Calculated properties

At the r2SCAN level, Ca2YRuO6 (P21) shows a heat of formation of -2.73 eV atom⁻¹. According to r2SCAN+U, Na2MnCl5 (C2/m) has a heat of formation of -1.65 eV atom⁻¹. According to r2SCAN+rVV10, Sn2P2Se6 (Pc) has a heat of formation of -0.30 eV atom⁻¹. At the r2SCAN+rVV10 level, K6OI2 (Fm-3m) shows a heat of formation of -1.08 eV atom⁻¹. According to r2SCAN, Na2MoO4 (I-42d) has a heat of formation of -2.19 eV atom⁻¹. When Na2MoO4 (Fd-3m) is measured, the formation enthalpy is -368 kcal/mol (298 K). According to HSE06, Ruddlesden-Popper Sr2HfO4 (I4/mmm) has a heat of formation of -3.23 eV atom⁻¹. According to r2SCAN+U, CoTcCl6 (C2/c) has a heat of formation of -1.03 eV atom⁻¹. At the r2SCAN+D4 level, NH2TeF5 (P21) shows a heat of formation of -1.52 eV atom⁻¹. At the r2SCAN+rVV10 level, LiZnN (F-43m) shows a heat of formation of -0.42 eV atom⁻¹. When LiZnN (F-43m) is measured, the formation enthalpy is -137 kJ/mol (powder, high-temperature oxide melt drop solution calorimetry). At the HSE06 level, PbHfF6 (P-31c) shows a heat of formation of -3.38 eV atom⁻¹. At the r2SCAN level, Ti2Co4HgSn (R-3m) shows a heat of formation of -0.19 eV atom⁻¹. According to r2SCAN+U, Mg3Al2O6 (C2/m) has a heat of formation of -3.13 eV atom⁻¹. According to r2SCAN, LaIrI (P4/nmm) has a heat of formation of -1.09 eV atom⁻¹. According to r2SCAN+rVV10, TiTa2MoP4 (Pmm2) has a heat of formation of -1.00 eV atom⁻¹. At the r2SCAN+D4 level, NO3I (P21) shows a heat of formation of -0.13 eV atom⁻¹. According to r2SCAN, Li6ZnGe2 (P3m1) has a heat of formation of -0.36 eV atom⁻¹.